Computed values

Ta2W2Se5Te3 in P3m1, +3% biaxial strain in the (0001) plane by rev-vdW-DF2 -> theoretical band gap E_g 0.00 eV
orthorhombic potassium lithium vanadium sulfide (K2LiVS4) in Fddd, #70, (001)-plane biaxial strain: +1% by PET-MAD-S 1.6 (machine-learned potential) -> atomic volume 26.1 Å³ per atom
InGaAlN3 in P3m1 by rSCAN -> atomic volume 12.4 Å³ per atom
orthorhombic Co-Ni-Al compound CoNi7Al8 in Pmmm, #47, under biaxial strain of +1% in the (001) plane, other dimensions fixed by PBEsol -> electronic density of states near the Fermi level (within about 0.4 eV) 0.485 states/eV per atom, spin polarization near E_F -2.64 %, largest local spin magnetic moment μ_spin 0.438 μB
SnO2 in P42/nmc by GW (G0W0@PBE) -> theoretical direct gap E_g,dir 1.583 eV [measured: SnO2 (tetragonal, P42/mnm): band gap = 3.6 eV]
monoclinic tantalum manganese germanide (TaMnGe4) in C2/m, #12, under uniaxial strain of +2.4% in the [010] direction, other dimensions fixed by PBEsol -> theoretical band gap E_g 0.00 eV
Mg2AuAg in Fm-3m, -3% biaxial strain in the (111) plane by PET-OMAD-S (machine-learned potential) -> E_strain 17.62 meV per atom, average of the two in-plane principal stresses (tension taken as positive) -5.669 GPa
monoclinic ordered Ge0.75Sn0.25 in P2/m, #10 by r2SCAN (remark: without LO-TO splitting) -> top zone-centre optical mode 280 cm-1
orthorhombic Ge1 Ni2 Si1 Ti2 in Pmn2_1, #31 by PBE -> E_form -0.76 eV/atom
Pb5Hf4ZrO15 in Cmm2, +2% biaxial strain in the (001) plane by PBE -> atomic volume 15.0 Å³ per atom
hexagonal ordered Ge1.5Si1.5N4 in P-6, #174, under uniaxial strain of +3% in the [1-100] direction, other dimensions fixed by HSE06 -> theoretical direct gap E_g,dir 4.263 eV
orthorhombic Ge2 N2 O1 in Cmc2_1, #36, (100)-plane biaxial strain: +1% by PBE -> atomic volume 14.5 Å³ per atom [measured: unstrained Ge2 N2 O1 (Cmc21): volume = 13.68 Å³/atom (diffraction)]
LuNi4Sn in F-43m, +1% biaxial strain in the (001) plane, other dimensions held by PBE -> electronic density of states near the Fermi level (within about 0.2 eV) 0.877 states/eV per atom
WMoO6 in Fm-3m, -1.2% biaxial strain in the (001) plane by PET-OMAD-S (machine-learned potential) -> E_strain 7.936 meV per atom, average of the two in-plane principal stresses (tension taken as positive) -7.983 GPa
WSSe in P-6m2, +4.5% biaxial strain in the (0001) plane, other dimensions held by PBE+D3(BJ) -> mean nearest-neighbour distance 2.494 angstrom, shortest W–X distance (X in the first shell) 2.448 angstrom, longest W–neighbour distance in the first coordination sphere 2.559 angstrom
half-Heusler HfPdSn in F-43m, #216 by optB88-vdW -> compression modulus 120 GPa